Calculated properties

At the PBE+U level, GdAuSi2 (Immm) shows a lattice constant a of 4.358 Å, a cell length b of 8.509 Å and a unit-cell parameter c of 16.77 Å.

According to DFT-PBEsol, Al2In4P3Sb3 (P3m1) has a lattice constant a of 4.299 Å, a unit-cell parameter c of 21.09 Å, a volumetric mass density of 4.780 g/cm^3, an average nearest-neighbor distance of 2.565 Å, a minimum first-shell coordination distance d_min of P of 2.361 Å and a maximum distance from P to its first-shell neighbors of 2.602 Å.

According to rev-vdW-DF2, Cl2N2NiZn (Amm2) has a lattice constant a of 3.415 Å, a cell length b of 3.294 Å, a unit-cell parameter c of 16.20 Å, a volumetric mass density of 4.062 g/cm^3, an average nearest-neighbor distance of 1.994 Å and a minimum first-shell coordination distance d_min of Cl of 1.982 Å.

According to DFT-PBE, InGa2Al3Sb6 (P31m) (-3.6% uniaxial strain along [0001]) has a lattice constant a of 7.722 Å, a unit-cell parameter c of 7.019 Å, a volumetric mass density of 4.883 g/cm^3, an average nearest-neighbor distance of 2.670 Å, a minimum first-shell coordination distance d_min of In of 2.810 Å and a maximum distance from In to its first-shell neighbors of 2.831 Å.

According to DFT-PBE, Au3CsO2 (P-3m1) ((10-10) biaxial strain, ε = -1.5%) has a lattice constant a of 6.226 Å, a unit-cell parameter c of 5.175 Å, a volumetric mass density of 7.342 g/cm^3, an average nearest-neighbor distance of 2.339 Å, a minimum first-shell coordination distance d_min of O of 2.038 Å and a maximum distance from O to its first-shell neighbors of 2.043 Å.

At the DFT-PBE level, Ni4Sb2Sc (P4_2/mnm) shows a lattice constant a of 7.263 Å and a unit-cell parameter c of 4.121 Å.

According to DFT-PBEsol, Sr3HfTiO7 (I4mm) (+0.75% uniaxial strain along [001]) has a lattice constant a of 4.000 Å, a unit-cell parameter c of 20.60 Å, a volumetric mass density of 6.059 g/cm^3, an average nearest-neighbor distance of 2.129 Å, a minimum first-shell coordination distance d_min of O of 1.925 Å and a maximum distance from O to its first-shell neighbors of 2.101 Å.

According to PBE+D3(BJ), demicheleite-(Br) (BiBrS) (uniaxially strained by +1.2% along [001]) has a lattice constant a of 8.125 Å, a cell length b of 4.041 Å, a unit-cell parameter c of 9.834 Å, a volumetric mass density of 6.602 g/cm^3, an average nearest-neighbor distance of 2.770 Å and a minimum first-shell coordination distance d_min of Br of 3.048 Å. Experiment gives BiBrS (Pnma) a = 8.02, b = 4.01, c = 9.7 Å (diffraction, on the paper's own axes). Experiment gives unstrained BiBrS (Pnma) a density of 6.83 g/cm³ (298 K, X-ray).

According to DFT-PBEsol, BaH6Pb (R-3m) (at 16 gigapascals) has a lattice constant a of 6.522 Å, a unit-cell parameter c of 6.513 Å, a volumetric mass density of 7.280 g/cm^3, an average nearest-neighbor distance of 1.954 Å, a minimum first-shell coordination distance d_min of Ba of 2.350 Å and a maximum distance from Ba to its first-shell neighbors of 2.454 Å.

According to DFT-PBEsol, HfTa3Si2Ge2 (Pm) (at 3 GPa) has a lattice constant a of 5.036 Å, a cell length b of 3.893 Å, a unit-cell parameter c of 6.467 Å, a volumetric mass density of 12.09 g/cm^3, an average nearest-neighbor distance of 2.555 Å and a ⟨dNN⟩ (Ta site, 7-fold coordination) of 2.664 Å.

According to DFT-PBEsol, D022 TaPd3 (I4/mmm) has a lattice constant a of 3.874 Å, a unit-cell parameter c of 7.958 Å, a volumetric mass density of 13.91 g/cm^3 and an average nearest-neighbor distance of 2.739 Å. In the lab, TaPd3 (I4/mmm) shows a = 3.88, c = 7.978 Å (D022).

According to DFT-r2SCAN, HfMo3N4 (P-3m1) has a lattice constant a of 2.899 Å, a unit-cell parameter c of 11.44 Å, a volumetric mass density of 10.42 g/cm^3, an average nearest-neighbor distance of 2.193 Å, a minimum first-shell coordination distance d_min of N of 2.178 Å and a maximum distance from N to its first-shell neighbors of 2.250 Å.